Computed values

formula & space group & case & method & remark & result & observed \\
\hline
TaCr3Si4 & R3 & uniaxial [0001] strain of +1% & DFT-PBEsol & - & strain averaged over the two transverse directions -0.280 % & - \\
PbCaTiSnO6 & F-43m & - & DFT-PBEsol & - & electron effective mass 0.73 m0 & - \\
Na4PNF2 & P3m1 & at p = 9 GPa & PBE+D3(BJ) & - & calculated bandgap energy 0.00 eV & - \\
Bi2Sb2Se3Te3 & Pm & -1.5% biaxial strain in the (001) plane, other dimensions held & PBE+D3(BJ) & - & strain energy per atom 4.336 meV atom⁻¹; mean in-plane stress σ∥ (positive = tensile) -1.568 GPa & - \\
SnHfO4 & I4_1/a & - & LDA (VWN) & - & calculated lowest direct bandgap 3.059 eV & - \\
Pd2Ni2SeSTe2 & P3m1 & - & DFT-PBEsol & doubtful: it includes the strain energy of another functional's geometry & heat of formation -0.24 eV/atom & - \\
Mg2GeSiO6 & R3 & - & HSE06@PBE & - & calculated lowest direct bandgap 6.561 eV & - \\
SrHfO3 & P4mm & - & CHGNet 0.3.0 (machine-learned potential) & doubtful; without LO-TO splitting & top zone-centre optical mode 559 cm⁻¹ & - \\
NaNiZrF7 & Cmcm & - & DFT (r2SCAN) & - & total magnetic moment per atom 0.20 μB per atom & - \\
Y6ScAlN8 & C2/m & uniaxial [001] strain of -2% & SevenNet-0 (machine-learned potential) & - & strain energy per atom 3.428 meV atom⁻¹; σ (uniaxial, tension positive) -4.071 GPa & - \\
Li2AgPd & Fm-3m & - & RPBE & doubtful & mean magnitude of the group velocity on the Fermi surface 8.711 10⁵ m/s & - \\
Mg5S2Se2Te & R3m & - & DFT-PBE & - & density 2.937 g/cm^3; average nearest-neighbor distance 2.541 angstrom; a 4.220 angstrom; cell parameter along the c axis 51.83 angstrom; mean distance d_avg of the 4 nearest atoms from the Mg site 2.591 angstrom & - \\
NaCa2LaTi4O12 & P-42m & +0.8% biaxial strain parallel to (100) & DFT-PBE & - & volume per atom 11.7 Å³ per atom & - \\
NiAs-type PtBi & P6_3/mmc & at p = 3 GPa & PET-OMAD-S (machine-learned potential) & - & volume per atom 22.0 Å³ per atom & PtBi (P63/mmc) at ambient pressure: volume = 22.13 Å³/atom (diffraction) \\
BeSc2P2S & P-6m2 & - & PBE0 & - & calculated bandgap energy 1.88 eV & - \\
Co & Fd-3m & - & DFT-PBEsol & - & lowest optical phonon frequency at Γ (imaginary shown as negative) 39.22 cm⁻¹ & - \\
Tb2Mn12P7 & P-6 & - & DFT-PBE & - & a 9.291 angstrom; cell parameter along the c axis 3.604 angstrom & - \\
Li2Fe3BiO8 & R-3m & - & PBE+U & - & a 6.064 angstrom; cell parameter along the c axis 15.56 angstrom & - \\
Mg3CTe & Pm-3m & (001)-plane biaxial strain: +2.4%, cell clamped out of plane & DFT-PBEsol & doubtful & orientationally averaged electronic relative permittivity εr,∞ 12.46 & - \\
HfGeO4 & Pmn21 & - & HSE06@PBE & - & calculated bandgap energy 3.55 eV & - \\
β-Ge3N4 & - & initial structure: P63 & DFT (LDA) & - & heat of formation -0.33 eV/atom & Ge3N4 (phase not stated): formation enthalpy = -65.3 kJ/mol, or -0.0967 eV/atom (298 K) \\
Mn2NiZnAl4 & Pmmm & -1.5% biaxial strain in the (001) plane & DFT-PBE & - & mean density of states in a window of roughly ±0.2 eV centred on EF 0.405 states/eV per atom; spin polarisation near the Fermi level 0.63 %; highest spin moment of any atom 2.443 μ_B; strain energy per atom 1.845 meV atom⁻¹; mean in-plane stress σ∥ (positive = tensile) -1.764 GPa & - \\
wurtzite CuI & - & uniaxial [0001] strain of +0.8% & WC & - & strain energy per atom 0.331 meV atom⁻¹; σ (uniaxial, tension positive) 0.516 GPa & - \\
Ag2CuIn & P3m1 & at p = 2 GPa & DFT-PBE & - & calculated bandgap energy 0.00 eV & - \\
RbAgO & I4/mmm & - & SevenNet-0+D3(BJ) (machine-learned potential) & - & heat of formation -0.79 eV/atom & - \\
TaNb5N6 & P3m1 & - & MACE-MPA-0 (machine-learned potential) & - & lowest optical phonon frequency at Γ (imaginary shown as negative) 42.38 cm⁻¹ & - \\
Ru2CoNi & R-3m & - & revPBE & - & total magnetic moment per atom 0.25 μB per atom & - \\
LaYAl2O6 & I-42m & - & rSCAN & - & calculated bandgap energy 4.15 eV & - \\
HfV3O8 & Immm & at 3 GPa & DFT-PBE & - & total magnetic moment per atom 0.25 μB per atom & - \\
TlInAs2 & P4/mmm & - & MACE-MPA-0 (machine-learned potential) & - & heat of formation 0.10 eV/atom & - \\
Mn3Fe2O5 & R-3m & - & MACE-MPA-0 (machine-learned potential) & - & bulk modulus 178 GPa & - \\
Mn5Ga3 & P6_3/mcm & - & DFT-PBEsol & - & mean density of states in a window of roughly ±0.4 eV centred on EF 0.845 states/eV per atom; spin polarisation near the Fermi level -6.18 %; highest spin moment of any atom 3.051 μ_B & - \\